Calculated properties

Within DFT (PBE), the titanium vanadium tungsten silicide Ti$_{2}$VWSi$_{8}$ in C222 (under biaxial strain of -1% in the (001) plane) is found to have a volume of 13.5 Å³/atom.
Within DFT (PBEsol), Al2InN3 in P-3m1 is found to have a volume of 9.7 Å³/atom.
NaLiO$_{8}$Cl$_{2}$ in Amm2 (under biaxial strain of +1.2% in the (100) plane) was studied in PET-OMat-S (machine-learned potential), where its volume equals 14.0 Å³/atom.
Within DFT (PBEsol), the hafnium niobium nitride HfNbN$_{2}$ in P4/mmm is found to have a volume of 10.9 Å³/atom.
K$_{2}$V$_{2}$B$_{2}$O$_{7}$ in P$\bar{3}$1c was studied in PBE+U, where its volume equals 15.7 Å³/atom.
As measured, LiGaO2 (Pna21) has a volume of 10.75 Å³/atom (diffraction). Within PET-OMAD-S (machine-learned potential), LiGaO2 in R3m is found to have a volume of 10.8 Å³/atom.
When FeCo (Pm-3m) is measured, the volume is 11.66 Å³/atom (diffraction). FeCo in R-3m was studied in DFT (PBEsol), where its volume equals 10.7 Å³/atom.
Within DFT (PBE), Ge2SbVO6 in Amm2 is found to have a volume of 17.0 Å³/atom.
Within DFT (PBEsol), Cs4SnPbCl12 in P4/mmm is found to have a volume of 30.9 Å³/atom.
NbSF$_{2}$ in P4/mmm (under biaxial strain of -1.5% in the (001) plane) was studied in MS2, where its volume equals 18.8 Å³/atom.
the Mo-Fe-Sn compound Mo$_{3}$Fe$_{3}$Sn$_{2}$ in Amm2 (ε_[001] = -1.2%, uniaxial) was studied in MACE-MPA-0 (machine-learned potential), where its volume equals 15.5 Å³/atom.
Hf$_{2}$ZrCN$_{2}$ in I4/mmm was studied in DFT (PBE), where its volume equals 12.2 Å³/atom.
SrBaTi2O6 in P4/mmm (+1% biaxial strain in the (001) plane) was studied in rigid-ion Morse (force field), where its volume equals 12.6 Å³/atom.
the Li-Ca-Cu compound LiCaCu$_{4}$ in Cmmm (under biaxial strain of +0.5% in the (100) plane) was studied in AM05, where its volume equals 15.3 Å³/atom.
Experimentally, LuTaO4 (P2/c) has a volume of 11.92 Å³/atom (diffraction). Within PET-OMAD-S (machine-learned potential), lutetium tantalate in P$\bar{4}$m2 is found to have a volume of 11.1 Å³/atom.
Within MACE-MPA-0 (machine-learned potential), PtIrSi2 in Pmn21 is found to have a volume of 14.9 Å³/atom.